DFT results

Q: What does DFT-PBEsol give for hexagonal VO [P-62m]?
A: The theoretical band gap is 0.00 eV.

Q: What does HISS give for monoclinic Ti2ZrMoSe8 [C2/m]?
A: The theoretical band gap is 0.00 eV.

Q: What does HISS give for Nb2Se3 [P21/m] (+1.5% shear strain between [001] and [010])?
A: The theoretical band gap is 0.00 eV.
Measurements on unstrained Nb2Se3 (P21/m) find a band gap of 0 eV (a metal, no gap).

Q: What does DFT-HSE06 give for cubic MoMnIrGe [F-43m] (remark: doubtful)?
A: The theoretical band gap is 0.00 eV.

Q: What does MS-B86bl give for rhombohedral RhO2 [R-3m] (lattice fixed to that of CoO2)?
A: The theoretical band gap is 0.00 eV.

Q: What does DFT-HSE06 give for trigonal BaSi2 (+1.6% strain applied along the [11-20] axis)?
A: The theoretical band gap is 0.00 eV.
When unstrained BaSi2 (orthorhombic, BaSi2 type, Pnma) is measured, the band gap is 1.3 eV (300 K, indirect; one of two listed values).

Task: estimate the r2SCAN-L result for cubic Cr3Ge [Fm-3m].
Answer: theoretical band gap 0.00 eV
In experiments on Cr3Ge (A15, Pm-3n), the band gap is 0 eV (a metal, no gap).

Task: estimate the PBEsol+DMFT result for hexagonal La3IrNi2Pb3 [P-62m].
Answer: theoretical band gap 0.00 eV

Task: estimate the DFT (LDA) result for CO2 [Pbcn] (at 1 GPa).
Answer: theoretical band gap 6.35 eV

Task: estimate the DFT-HSE06 result for orthorhombic ZrNbFe2P2 [Pmn2_1] (+4.5% [001]/[010] shear strain).
Answer: theoretical band gap 0.00 eV

Q: What does WC give for tetragonal La5As4Bi [I4/mmm] (-3% axial strain along [110] at fixed cross-section)?
A: The theoretical band gap is 0.00 eV.

Q: What does DFT-HSE06 give for Ge4SeTe3 [Cm] (-3.6% biaxial strain in the (001) plane)?
A: The theoretical band gap is 0.43 eV.

Q: What does Hartree-Fock give for rhombohedral SrB2PtO6 [R-3] (-3.6% (0001) biaxial strain, out-of-plane dimension fixed)?
A: The theoretical band gap is 13.79 eV.

Q: What does HLE17 give for rhombohedral MgZnPbMnO6 [R3]?
A: The theoretical band gap is 1.33 eV.

Task: estimate the SCAN result for cubic Zn2AgS4 [Fd-3m].
Answer: theoretical band gap 0.00 eV

Q: What does MS0 give for stannite-type Cu2CdSnS4 (+1% strain applied along the [100] axis)?
A: The theoretical band gap is 0.19 eV.
Experiment gives unstrained Cu2CdSnS4 (tetragonal, I-42m) a band gap of 1.38 eV.

Task: estimate the MVS result for MgHg2SeTe2 [Immm].
Answer: theoretical band gap 0.00 eV

Q: What does vdW-DF-cx give for tetragonal LaYLu2O6 [P4/mmm]?
A: The theoretical band gap is 1.15 eV.

Q: What does DFT-r2SCAN give for Zn5SnSe4Te2 [Pmm2]?
A: The theoretical band gap is 0.00 eV.

Q: What does DD-r2SCANH give for monoclinic C4H7BrINTe2 [Cc] (P = 9 GPa)?
A: The theoretical band gap is 2.21 eV.

Task: estimate the DFT-HSE06 result for M'-LuTaO4 [P2/c] (+0.75% biaxial strain in the (010) plane).
Answer: theoretical band gap 5.66 eV

Q: What does DFT-HSE06 give for rhombohedral Ta2W3Mo2 [R-3m] (+2% (0001) biaxial strain, out-of-plane dimension fixed)?
A: The theoretical band gap is 0.00 eV.

Q: What does DFT-HSE06 give for chalcopyrite CuGaS2 (remark: doubtful: two programs disagree under PBEsol)?
A: The theoretical band gap is 2.20 eV.
Measurements on it find a band gap of 2.43 eV.

Q: What does DFT-HSE06 give for orthorhombic Lu2S3 [Pnma] (+2% axial strain along [001] at fixed cross-section)?
A: The theoretical band gap is 1.63 eV.
In experiments on unstrained Lu2S3 (R-3c), the band gap is 3.2 eV.

Task: estimate the HSE06+D3 result for C18H10Br2N2 [P21/c].
Answer: theoretical band gap 2.91 eV

Q: What does M11-L give for tetragonal Rb2ZrBr5Cl [I4mm]?
A: The theoretical band gap is 3.08 eV.

Q: What does GW (G₀W₀@r2SCAN) give for monoclinic Sn3HfSSe7 [Cm] (+1% axial strain along [010] at fixed cross-section)?
A: The theoretical band gap is 0.62 eV.

Q: What does vdW-DF give for tetragonal La2Ni4ZnAl3 [P-4m2]?
A: The theoretical band gap is 0.00 eV.

Q: What does EV93 give for tetragonal NbWMn2 [P4/mmm] (P4/mmm configuration, 33% heteroatomic pairs)?
A: The theoretical band gap is 0.00 eV.

Task: estimate the DFT-HSE06 result for orthorhombic LiTaS3 [Pnma].
Answer: theoretical band gap 0.96 eV

Task: estimate the vdW-DF-cx result for γ-N.
Answer: theoretical band gap 6.55 eV
Measurements on N2 (Pa-3) find an optical gap of 8.5 eV (film, 6 K, VUV absorption).

Q: What does r2SCAN+SOC give for trigonal WMo5N3 [P3m1]?
A: The theoretical band gap is 0.00 eV.